Cu2NiSn (Cmcm) was studied in DFT (PBE), where its formation energy per atom equals -0.06 eV/atom. As measured, Cu2NiSn (alloy, Fm-3m) has a formation enthalpy of -56.39 kJ/mol (298 K, tin solution drop calorimetry). Within DFT (PBEsol), In(Sn) in SnGe6C (P3m1) (1 in every 4 substituted) is found to have an a of 3.878 Å, a lattice constant c of 12.94 Å, a mean distance between the dopant and its 3 nearest neighbours of 2.356 Å and a per-atom volume change ΔV/V_0 of -0.191 %. Neutral F(i) in lithium fluoride (calculated in a cell of 32 atoms) was studied in r2SCAN+rVV10, where its net magnetic moment of the simulation cell (spin only) equals 1 μB and its highest spin magnetic moment among all atomic sites equals 0.435 μB. Within MEAM (force field), a (0001)-oriented hcp rhodium surface (4.3 Å thick layer) is found to have a γ_surf of 2.53 J/m^2. Neutral Si(Mg) (site 1 of 2) in Mg4GeSiO8 (P3m1) (calculated in a cell of 28 atoms) was studied in DFT (PBEsol), where its average outward relaxation of the first-neighbor shell around the defect equals 0.117 Å and its maximum host-atom displacement Δr_max equals 0.315 Å. A slab model of the (0001) surface of vanadium disilicide (~8 Å thick) was studied in DFT (PBEsol), where its vacuum work function equals 4.20 eV. YSc3InN5 (Imm2) was studied in MACE-MPA-0 (machine-learned potential), where its lowest zone-center optical phonon frequency (negative if imaginary) equals 109.5 cm^-1. pyrochlore La2Hf2O7 (Fd-3m) was studied in HSEsol, where its calculated VBM–CBM gap equals 6.01 eV. When La2Hf2O7 (pyrochlore, Fd-3m) is measured, the optical gap is 5.55 eV (film, indirect, annealed at 950 C, transmittance Tauc plot).